Computed values

BaScSiF (space group P4/nmm, #129), (100) in-plane biaxial strain of +1.5%, no out-of-plane cell relaxation by evGW0@PBEsol => theoretical smallest direct gap 1.801 eV
LuScV2O8 (space group I-4m2) by HISS => theoretical smallest direct gap 5.206 eV, directionally averaged hole effective mass (harmonic mean) 4.229 m0, G_VRH 59.43 GPa, E_VRH 158.8 GPa, elastic tensor component C11 281.5 GPa, elastic tensor component C12 69.47 GPa
LuAuOSe (space group Cmme) by HSE03 => theoretical smallest direct gap 0.991 eV
SiGe (space group P-3m1, #164) by LAK => theoretical smallest direct gap 0.656 eV
Na2InGaTe4 (space group I-42m, #121) by r2SCAN+D3(BJ)-ATM+SOC => theoretical smallest direct gap 0.796 eV
PbF2 (space group P42/mnm, #136) by HSE06 => theoretical smallest direct gap 5.146 eV; vs measured: PbF2 (Fm-3m): band gap 5.84 eV (298 K, reflectance)
Cu2AlBSe4 (space group I-4, #82) by DD-r2SCANH => theoretical smallest direct gap 2.745 eV
Ga2AlSb3 (space group I-4m2, #119) by r2SCAN0 => theoretical smallest direct gap 1.762 eV
SrCaSbI (space group R3m, #160) by HSE12s => theoretical smallest direct gap 2.061 eV
CaMgAsCl (space group R-3m, #166), under 3 GPa pressure by DD-r2SCANH => theoretical smallest direct gap 4.085 eV
Ga3AlP2As2 (space group Cmm2, #35) by r2SCAN50 => theoretical smallest direct gap 3.916 eV
Mg2Bi3As (space group C2, #5) by HSEsol+SOC => theoretical smallest direct gap 0.241 eV
CaWO4 (space group P2/c), +1.6% biaxial strain in the (100) plane by TASK => theoretical smallest direct gap 4.389 eV
Cs2GeF2Cl4 (space group I4/mmm, #139) by AM05 => theoretical smallest direct gap 3.104 eV
Mg3CdO4 (space group Imm2) by RS-DDH => theoretical smallest direct gap 4.557 eV
Cd2OSe (space group Pnma, #62), in the unit cell of Cd2OS by PBE0-1/3 => theoretical smallest direct gap 1.645 eV